Computed values

compound & symmetry & case & experiment & method & remark & result \\
\hline
Mg$_{6}$Te$_{5}$S & No. 157 & - & - & DFT (r2SCAN) & - & volume 31.6 Å3/atom \\
CsGaAsH & No. 156 & - & - & r2SCAN+D4 & - & calculated min. direct gap 1.316 eV \\
Mn$_{3}$Pb & No. 63 & - & - & SevenNet-0 (machine-learned potential) & - & volume 16.9 Å3/atom \\
ordered Mg$_{0.75}$Zn$_{0.25}$S$_{0.5}$Se$_{0.25}$Te$_{0.25}$ & No. 6 & - & - & DFT-PBEsol & - & directionally averaged hole effective mass (harmonic mean) 0.387 m0; G$_{Hill}$ 16.67 GPa; Hill-averaged Young's modulus 45.18 GPa; highest phonon frequency at q = 0 for the cell used in the calculation 334.9 cm⁻¹; mixing enthalpy with respect to Pm Zn$_{4}$S$_{2}$SeTe and Pm Mg$_{4}$S$_{2}$SeTe -18.95 meV atom⁻¹; ν$_{H}$ 0.355 \\
3R graphite (carbon) & - & biaxially strained by -0.8% in the (0001) plane & - & SCAN+rVV10 & - & E$_{strained}$ − E$_{unstrained}$ 4.844 meV atom⁻¹; avg. in-plane stress (+ = tension) -10.81 GPa \\
Cu$_{3}$Hg$_{2}$In$_{3}$Te$_{8}$ & No. 81 & - & - & hybrid DFT (HSE06) & - & calculated band gap 0.73 eV \\
Mg$_{2}$SiTe$_{3}$Se & No. 8 & - & - & DFT-PBEsol & - & calculated band gap 1.63 eV \\
ordered Cd$_{0.6}$Hg$_{0.4}$Se$_{0.2}$Te$_{0.8}$ & No. 160 & - & - & DFT (r2SCAN) & without LO-TO splitting & maximum zone-center phonon frequency (no LO-TO splitting) 179 cm⁻¹ \\
ordered Mg$_{0.75}$Cd$_{0.25}$Te & No. 215 & - & Mg0.75Cd0.25Te (alloy, F-43m): band gap 2.8 eV (film) & M11 & - & calculated band gap 6.99 eV \\
Cu2Sb-type MnAlGe & P4/nmm & at 20 GPa & MnAlGe (P4/nmm) at ambient pressure: band gap 0 eV (metallic, no gap) & DFT (LDA) & - & calculated band gap 0.00 eV \\
V$_{4}$Rh$_{4}$Ga$_{2}$BiSb & No. 82 & using the Nb$_{4}$Rh$_{4}$Ga$_{2}$BiSb cell parameters & - & DFT-PBEsol & without LO-TO splitting & maximum zone-center phonon frequency (no LO-TO splitting) 241 cm⁻¹ \\
BeInAlSe$_{4}$ & No. 82 & - & - & mTASK & - & directionally averaged hole effective mass (harmonic mean) 0.503 m0 \\
MgZn4Se2Te3 & R3m & - & - & hybrid DFT (HSE06) & - & lowest zone-center optical phonon frequency (negative if imaginary) 28.92 cm⁻¹ \\
KIrS$_{2}$ & No. 166 & - & - & MACE-MPA-0 (machine-learned potential) & - & volume 24.5 Å3/atom \\
ordered Hf$_{0.5}$Zr$_{0.5}$O$_{2}$ & No. 119 & at p = 7.5 GPa & - & DFT (LDA) & - & calculated band gap 3.97 eV \\
ReSi & P213 & - & formation enthalpy -52.9 kJ/mol, or -0.274 eV/atom (298 K) & DFT (r2SCAN) & - & E$_{f}$ -0.29 eV/atom \\